First-principles data

1. B20 PtAl (space group P213), (001) surface plane, film thickness 9.7 Å: optB86b-vdW calculated band gap 0.0 eV [lab value: bulk PtAl (P213): band gap 0 eV (a metal, no gap)]